[TM] cubic HfNi4Cu (space group F-43m): DOS within ~0.2 eV of EF = 0.611 states/eV per atom
[r2SCAN+D3(BJ)] tetragonal KNa2SbO4 (space group I-42m), at the lattice parameters of RbNa2SbO4: lowest zone-centre optic mode frequency (negative when imaginary) = 106.2 cm^-1, average ε∞ = 2.665, orientationally averaged refractive index in the long-wavelength limit = 1.633, birefringence Δn (ne − no) = 0.013
[HSE06 hybrid DFT] tetragonal BaTiN2 (space group I-42d): calculated bandgap = 2.75 eV
[HSE06 hybrid DFT] tetragonal TaRu3Al2 (space group P4/mmm): bulk modulus B0 = 242 GPa
[GGA-PBEsol] tetragonal SrRhGe3 (space group I4mm) (remark: without LO-TO splitting): highest optical phonon frequency at Γ = 247 cm^-1
[MS2] sphalerite-type cadmium telluride, -0.8% [110] uniaxial strain: average volume per atom = 34.5 Å^3/atom; vs measured: unstrained CdTe (F-43m): volume = 34.01 Å³/atom (diffraction)
[HSEsol] orthorhombic RuCuAl (space group Fmmm): average volume per atom = 13.1 Å^3/atom
[TM] orthorhombic HfTaPt4 (space group Cmmm): average volume per atom = 16.4 Å^3/atom
[r2SCAN meta-GGA] monoclinic BeZn3SeTe3 (space group Cm): formation energy = -0.58 eV/atom
[r2SCAN+D4] In3AlAs4 (space group R3m), +1.6% uniaxial strain along [11-20]: average volume per atom = 26.9 Å^3/atom
[PBEsol+SOC] cubic ZrIrCoAl (space group F-43m), +2.4% biaxial strain parallel to (001), zero out-of-plane strain: magnetization M = 0.25 μB/atom
[HSE12s] trigonal V3ZrS5Te3 (space group P3m1): calculated bandgap = 0.00 eV
[GGA-PBEsol] tetragonal MgGeP2 (magnesium germanium phosphide) (space group I-42d): isotropic shear modulus μ (Hill approximation) = 30.32 GPa, Hill-averaged Young's modulus = 79.30 GPa, C11 = 106.1 GPa, C12 = 51.41 GPa, C13 = 57.68 GPa, C33 = 78.53 GPa
[r2SCAN meta-GGA] monoclinic GaIn3As4 (space group P2/m), at 3 gigapascals (remark: without LO-TO splitting): highest optical phonon frequency at Γ = 208 cm^-1
[PET-OMAD-S (machine-learned potential)] tetragonal Pt2SSe (space group P-4m2), -3% [110] uniaxial strain: E_strain = 1.201 meV/atom, longitudinal stress in uniaxial tension (+) or compression (−) = -0.622 GPa
[r2SCAN meta-GGA] orthorhombic Sn3SiGe4 (space group Amm2) (remark: without LO-TO splitting): highest optical phonon frequency at Γ = 342 cm^-1
[r2SCAN meta-GGA] AuAg4 (space group I4/m), at 10 GPa: lowest zone-centre optic mode frequency (negative when imaginary) = 102.9 cm^-1
[GGA-PBEsol] tetragonal CdZn2S2Se (space group I-4m2), at 1 gigapascals: average volume per atom = 21.7 Å^3/atom
[HSEsol] orthorhombic SrZn2AlSi (space group Imm2): DOS within ~0.2 eV of EF = 0.178 states/eV per atom, isotropic shear modulus μ (Hill approximation) = 54.25 GPa, Hill-averaged Young's modulus = 128.6 GPa, Hill-averaged Poisson ratio = 0.185, speed of sound (longitudinal, polycrystalline) = 5.456 km s⁻¹, shear sound speed (polycrystalline) = 3.393 km s⁻¹
[PET-MAD-S 1.6 (machine-learned potential)] KTlI2 (space group R3m): bulk modulus B0 = 13 GPa
[PBEsol+DMFT] MnFeNi4Cu2N2 (space group I4/mmm) (remark: not the ground state): largest screened d-shell local moment in the paramagnetic phase = 3.414 μ_B, maximum short-time (τ = 0) d-shell moment = 3.594 μ_B
[HSE06 hybrid DFT] H4PbNCl3 (space group R3), at 8 GPa: calculated minimum direct band gap = 2.984 eV
[r2SCAN meta-GGA] tetragonal CrFe5Ir2N2 (space group I4/mmm) (remark: doubtful: the cells may be in different spin or electronic states, so their differences needn't come from the stated change): average volume per atom = 11.4 Å^3/atom
[HSE06 hybrid DFT] rhombohedral Ti2CAs (space group R3m): calculated bandgap = 0.00 eV